First-principles data

chromium antimonate (CrSbO₄) (Cmcm) by AM05 (remark: not the ground state) -> largest local magnetic moment (spin contribution) 2.306 Bohr magnetons
Ni₃Zr₄As₈ (P4̄m2) by DFT (PBE) -> largest local magnetic moment (spin contribution) 0.000 Bohr magnetons
ordered Hf₀.₅Ti₀.₅VO₄ (Pm), P = 8 GPa by r2SCAN meta-GGA -> largest local magnetic moment (spin contribution) 1.043 Bohr magnetons
Mn₂LiAsO₆ (Cmm2) by r2SCAN meta-GGA -> largest local magnetic moment (spin contribution) 2.850 Bohr magnetons
Mn₃Ag₂Na₄O₆ (C2/c) by r2SCAN meta-GGA -> largest local magnetic moment (spin contribution) 4.370 Bohr magnetons
Cr3Hf3C4 (P-3m1), at 5 GPa by DFT (PBEsol) (remark: doubtful) -> largest local magnetic moment (spin contribution) 1.759 Bohr magnetons
VFePbO₅ (C2/m) by PBE+U -> largest local magnetic moment (spin contribution) 4.250 Bohr magnetons
barium manganite (BaMnO₃) (P6₃cm) by DFT (PBEsol) -> largest local magnetic moment (spin contribution) 2.701 Bohr magnetons; vs experimental value: ordered moment 1.31 μB (for Mn, at 1.7 K, by neutron diffraction, on a powder)
potassium tetrafluoronickelate(II) (K₂NiF₄) (I4/mmm) by LDA+U -> largest local magnetic moment (spin contribution) 1.714 Bohr magnetons; vs experimental value: ordered moment 2 μB (K2NiF4 type, for Ni)
V₄CaO₈ (R3̄m) by DFT (PBEsol) -> largest local magnetic moment (spin contribution) 0.963 Bohr magnetons
LiMnO2 (P-1) by DFT (PBE) -> largest local magnetic moment (spin contribution) 3.477 Bohr magnetons; vs experimental value: LiMnO2 (Pmmn): ordered moment 3.69 μB (for Mn, 11 K, neutron powder diffraction)
MnHgS₂ (P3m1), same cell size and shape as HgZnS₂ by WC -> largest local magnetic moment (spin contribution) 4.076 Bohr magnetons
Al₂Cr₂Na₂O₇ (Cc) by PBE+U -> largest local magnetic moment (spin contribution) 2.950 Bohr magnetons
La2FeAlO6 (Fm-3m), at 5 GPa by r2SCAN+rVV10 -> largest local magnetic moment (spin contribution) 3.883 Bohr magnetons
IrEuP (P2₁3) by PBE+U -> largest local magnetic moment (spin contribution) 6.710 Bohr magnetons
MnGeO4 (Cmmm) by DFT (PBEsol) (remark: not the ground state) -> largest local magnetic moment (spin contribution) 2.699 Bohr magnetons
HfMnO₃ (R3̄) by DFT (PBE) -> largest local magnetic moment (spin contribution) 4.443 Bohr magnetons
bismuth ferrite (BiFeO₃) (P4mm), (001) biaxial strain, ε∥ = +3%, ε⊥ = 0 by rev-vdW-DF2 -> largest local magnetic moment (spin contribution) 3.719 Bohr magnetons, E(ε) − E(0) 17.85 meV atom⁻¹, direction-averaged in-plane stress σip (positive for tension) 7.120 GPa; vs experimental value: unstrained BiFeO3 (rhombohedrally distorted perovskite, R3c): ordered moment 4.11 μB (single crystal, for Fe)
CoSeO4F (C2/c) by PBE+U -> largest local magnetic moment (spin contribution) 3.130 Bohr magnetons
CdCl2-type cobalt chloride, +0.8% uniaxial deformation along [112̄0] by r2SCAN+rVV10 -> largest local magnetic moment (spin contribution) 2.617 Bohr magnetons; vs experimental value: unstrained CoCl2 (rhombohedral, R-3m): ordered moment 3.1 μB (for Co, neutron diffraction)
MnAl2F9 (Cmcm) by r2SCAN meta-GGA -> largest local magnetic moment (spin contribution) 3.770 Bohr magnetons
VNiO₃F₂ (Cmcm) by PBE+U -> largest local magnetic moment (spin contribution) 1.870 Bohr magnetons
CrSeO4 (C2/c), on the lattice of PdSeO4 by revPBE -> largest local magnetic moment (spin contribution) 3.641 Bohr magnetons
NiMg₃O₄ (Pm3̄m) by DFT-LDA (remark: not the ground state; doubtful) -> largest local magnetic moment (spin contribution) 0.147 Bohr magnetons
Fe₂V₈Y₉Ge₁₀ (Immm) by DFT (PBE) -> largest local magnetic moment (spin contribution) 0.050 Bohr magnetons
CrF2 (P21/c), +2.25% uniaxial strain along [100] by HSEsol -> largest local magnetic moment (spin contribution) 3.776 Bohr magnetons; vs experimental value: unstrained CrF2 (distorted rutile, P21/c): ordered moment 3.96 μB (for Cr)
CuNiLuAs (I4₁/amd) by DFT (PBE) -> largest local magnetic moment (spin contribution) 0.000 Bohr magnetons
VTiO₃ (R3̄), (112̄0) biaxial strain, ε∥ = +2%, ε⊥ = 0 by DFT (PBE) -> largest local magnetic moment (spin contribution) 1.639 Bohr magnetons, E(ε) − E(0) 10.58 meV atom⁻¹, direction-averaged in-plane stress σip (positive for tension) 7.935 GPa
AlNiFeMn (F4̄3m) by SCAN -> largest local magnetic moment (spin contribution) 2.921 Bohr magnetons
Cu₂CeGe₂ (I4/mmm) by DFT (PBEsol) -> largest local magnetic moment (spin contribution) 0.388 Bohr magnetons; vs experimental value: ordered moment 1.05 μB (for Ce, in an incommensurate, amplitude-modulated structure, at 1.6 K, by neutron diffraction)
Cr₈NiCd₃O₁₆ (Cm) by PBE+U -> largest local magnetic moment (spin contribution) 2.950 Bohr magnetons
cubic cesium manganese fluoride (Pm3̄m) by DFT (PBE) (remark: not the ground state) -> largest local magnetic moment (spin contribution) 4.452 Bohr magnetons; vs experimental value: ordered moment 4.77 μB (for Mn, 10 K, neutron powder diffraction)